First-principles data

* orthorhombic aluminum arsenate (100) surface (Cmmm), t_film = 12.0 Å: DFT-PBEsol calculated electronic band gap 0.00 eV
* tetragonal Y8Si5As (I-4): DFT (LDA) density of states N(E) averaged over approximately EF ± 0.4 eV 0.606 states/eV per atom
* tetragonal Hg4SSe2Te (I-42m), neutral Hg on the Se site, calculated in a cell of 32 atoms: hybrid DFT (HSE06) calculated largest energy gap near the Fermi level 0.506 eV
* tetragonal Ca3SnSe4 (110) surface (P4/mmm), t_film = 11.8 Å: hybrid DFT (HSE06) mean nearest-neighbor separation 2.869 Å, film thickness t from the outermost nuclear positions 9.051 Å, minimum atomic pair distance r_min 2.716 Å
* monoclinic In2AlGaO6 (Cm): DFT (r2SCAN) (remark: doubtful: it includes the strain energy of another functional's geometry) ΔHf -2.20 eV/atom
* orthorhombic Sr6Y3CdAg5 (Pmc21), pair in the middle configuration: DFT (r2SCAN) density of states N(E) averaged over approximately EF ± 0.4 eV 0.864 states/eV per atom
* ZrTi2V3C6 (P-1), neutral Ti vacancy, 24-atom cell, from the pure elements: DFT-PBEsol defect formation energy 7.13 eV
* rhombohedral LiBa5Nb4O15 (R-3m): DFT (r2SCAN) density of states N(E) averaged over approximately EF ± 0.4 eV 0.150 states/eV per atom
* triclinic LiC2HO2 (P-1): DFT-PBEsol average volume per atom 9.7 Å^3/atom [observed: volume 9.79 Å³/atom (120 K, diffraction)]
* triclinic ordered Hg0.5Zn0.5Te (P1), neutral Te vacancy defect (site 1 of 6), relative to the pure elements, supercell of 24 atoms: DFT-PBEsol defect formation energy 1.73 eV
* Cu2ZrS3 (C2/m), (001) surface, 12.8 Å film: hybrid DFT (HSE06) mean nearest-neighbor separation 2.325 Å, film thickness t from the outermost nuclear positions 11.81 Å, minimum atomic pair distance r_min 2.254 Å
* tetragonal Zr5RuFe4 (101) surface (P4/mmm), t_film = 12.4 Å: DFT-PBEsol net magnetic moment μ 0.31 μB/atom